Computed values

When AlAsGaSb (R3m) is calculated with GGA-PBE, the C33 is 112.3 GPa, the C44 is 29.51 GPa, the Hill-averaged Poisson ratio is 0.243, the Vickers hardness (empirical model) is 5.100 GPa, the polycrystalline longitudinal elastic wave velocity vl is 4.673 km s⁻¹ and the polycrystalline transverse sound velocity is 2.723 km s⁻¹.
We ran r²SCAN on Al2AsP (P-4m2) and found that its C33 is 126.3 GPa, its C44 is 62.25 GPa, its Hill-averaged Poisson ratio is 0.257, its Vickers hardness (empirical model) is 7.290 GPa, its polycrystalline longitudinal elastic wave velocity vl is 6.940 km s⁻¹ and its polycrystalline transverse sound velocity is 3.971 km s⁻¹.
We ran GGA-PBEsol on Ba3Hf2O9Zr (P-3m1) and found that its C33 is 287.0 GPa and its C44 is 114.4 GPa.
We ran GGA-PBE on GaN2Sc (P3m1) (cell parameters taken from ScInN2) and found that its C33 is 141.4 GPa and its C44 is 53.61 GPa.
When hexagonal trisodium antimonide is calculated with LDA, the C33 is 54.19 GPa, the C44 is 9.58 GPa, the Hill-averaged Poisson ratio is 0.241, the polycrystalline longitudinal elastic wave velocity vl is 3.831 km s⁻¹, the polycrystalline transverse sound velocity is 2.239 km s⁻¹ and the θD from elastic constants is 245.2 K.
We ran LDA on wurtzite indium monophosphide and found that its C33 is 139.1 GPa, its C44 is 27.55 GPa, its Hill-averaged Poisson ratio is 0.298, its Vickers hardness (empirical model) is 5.049 GPa, its polycrystalline longitudinal elastic wave velocity vl is 4.863 km s⁻¹ and its polycrystalline transverse sound velocity is 2.610 km s⁻¹. In experiments on InP (F-43m), the Poisson's ratio is 0.36 and the Knoop hardness is 4.51 GPa. In experiments on InP (zincblende, F-43m), the longitudinal speed of sound is 5.13 km/s (300 K) and the transverse speed of sound is 3.103 km/s (300 K, one of two shear modes).
When Cd2SSe (P3m1) is calculated with GGA-PBE, the C33 is 79.66 GPa, the C44 is 13.44 GPa, the Hill-averaged Poisson ratio is 0.356, the polycrystalline longitudinal elastic wave velocity vl is 3.743 km s⁻¹, the polycrystalline transverse sound velocity is 1.770 km s⁻¹ and the θD from elastic constants is 195.3 K.
When GaInS2 (P-6m2) is calculated with r2SCAN+D3(BJ), the C33 is 39.12 GPa, the C44 is 10.00 GPa and the Hill-averaged Poisson ratio is 0.259.
We ran LDA on gamma-InSe (R3m) and found that its C33 is 53.78 GPa and its C44 is 15.18 GPa. Experiment gives it a C33 of 36 GPa.
We ran GGA-PBEsol on Al3O6Sc (R-3) and found that its C33 is 315.1 GPa, its C44 is 82.48 GPa, its Hill-averaged Poisson ratio is 0.243, its polycrystalline longitudinal elastic wave velocity vl is 9.539 km s⁻¹, its polycrystalline transverse sound velocity is 5.555 km s⁻¹ and its θD from elastic constants is 856.8 K.
When BeCd2S2Se (P3m1) is calculated with GGA-PBE, the C33 is 125.2 GPa, the C44 is 14.58 GPa, the Hill-averaged Poisson ratio is 0.390, the polycrystalline longitudinal elastic wave velocity vl is 4.009 km s⁻¹, the polycrystalline transverse sound velocity is 1.701 km s⁻¹ and the θD from elastic constants is 200.9 K.
We ran GGA-PBE on hafnium germanate (I-4m2) and found that its C33 is 244.2 GPa, its C44 is 46.31 GPa, its Hill-averaged Poisson ratio is 0.346, its polycrystalline longitudinal elastic wave velocity vl is 6.024 km s⁻¹, its polycrystalline transverse sound velocity is 2.921 km s⁻¹ and its θD from elastic constants is 419.8 K.
We ran GGA-PBEsol on BGaP2 (R3m) and found that its C33 is 281.8 GPa, its C44 is 73.26 GPa, its Hill-averaged Poisson ratio is 0.209, its Vickers hardness (empirical model) is 12.14 GPa, its polycrystalline longitudinal elastic wave velocity vl is 7.600 km s⁻¹ and its polycrystalline transverse sound velocity is 4.609 km s⁻¹.
When Hf2SSe3 (P3m1) is calculated with PBE+D3(BJ), the C33 is 45.51 GPa and the C44 is 13.46 GPa.
We ran WC on Bi2CaMg2 (P-3m1) and found that its C33 is 61.79 GPa, its C44 is 27.21 GPa, its Hill-averaged Poisson ratio is 0.238, its polycrystalline longitudinal elastic wave velocity vl is 3.561 km s⁻¹, its polycrystalline transverse sound velocity is 2.087 km s⁻¹ and its θD from elastic constants is 221.9 K.
We ran AM05 on Cd2SeTe (P3m1) and found that its C33 is 75.86 GPa, its C44 is 12.44 GPa, its Hill-averaged Poisson ratio is 0.367, its polycrystalline longitudinal elastic wave velocity vl is 3.342 km s⁻¹, its polycrystalline transverse sound velocity is 1.533 km s⁻¹ and its θD from elastic constants is 163.5 K.